Simulation summary

Ta2O5 (space group #59) by r2SCAN → volume 14 A^3/atom; vs measured: Ta2O5 (Pmmm): volume 12.73 Å³/atom (diffraction)
KAg3TiTe4 (space group P-43m) by r²SCAN+rVV10 → mass density 5.05 g/cm³, energy above the convex hull of competing phases 71 meV/atom, cohesive energy 3.32 eV atom⁻¹
Cs3Mg2Cl7 (space group I4/mmm) by r²SCAN+rVV10 → formation enthalpy -2.3 eV atom⁻¹
Ni3(PO4)2·8H2O (space group #12) by r²SCAN+U+rVV10 → G 34 GPa, E-modulus 85 GPa